Computed values

In the lab, MgI2 (P-3m1) shows a volume of 34.18 Å³/atom (150 K, diffraction). Within DFT-LDA, MgI2 [R-3m, No. 166] is found to have a volume of 32.5 Å³/atom. Within SevenNet-l3i5 (machine-learned potential), CsRbPdF4 [Pmmm, No. 47] is found to have a volume of 24.3 Å³/atom. YSc6InN8 [Cmmm, No. 65] was studied in PET-MAD-S 1.6 (machine-learned potential), where its volume equals 11.9 Å³/atom. Within PET-OMAD-S (machine-learned potential), Mg4ZnO5 [Immm, No. 71] is found to have a volume of 9.4 Å³/atom. NbCo4Al [F-43m, No. 216] was studied in HSE06 hybrid DFT, where its volume equals 11.7 Å³/atom. Hf3NbNi2 [Fmm2, No. 42] was studied in r2SCAN meta-GGA, where its volume equals 17.1 Å³/atom. CoNbO3 [R-3, No. 148] was studied in HSE06 hybrid DFT, where its volume equals 11.1 Å³/atom. Within GGA-PBEsol, Ca2Fe3CoSi2P2 [C2, No. 5] is found to have a volume of 14.1 Å³/atom. RuNi2Al3 [P4/mmm, No. 123] was studied in r2SCAN meta-GGA, where its volume equals 12.3 Å³/atom. Within CHGNet 0.3.0 (machine-learned potential), SnCSi [Imm2, No. 44] is found to have a volume of 17.3 Å³/atom. In7As2P5 [R3m, No. 160] was studied in GGA-PBEsol, where its volume equals 26.2 Å³/atom. CdBe4S2Se3 [Imm2, No. 44] was studied in HSE06 hybrid DFT, where its volume equals 17.8 Å³/atom. In experiments on Ti (P63/mmc), the volume is 17.66 Å³/atom (diffraction). Within DFT-LDA, α-Ti is found to have a volume of 16.1 Å³/atom. Within HSE06 hybrid DFT, TiV2TaC4 [R3m, No. 160] is found to have a volume of 9.6 Å³/atom. Ta2NbCN2 [Cm, No. 8] was studied in SevenNet-l3i5 (machine-learned potential), where its volume equals 11.3 Å³/atom. NaLaLi2Cl6 [R3, No. 146] was studied in r2SCAN meta-GGA, where its volume equals 24.0 Å³/atom.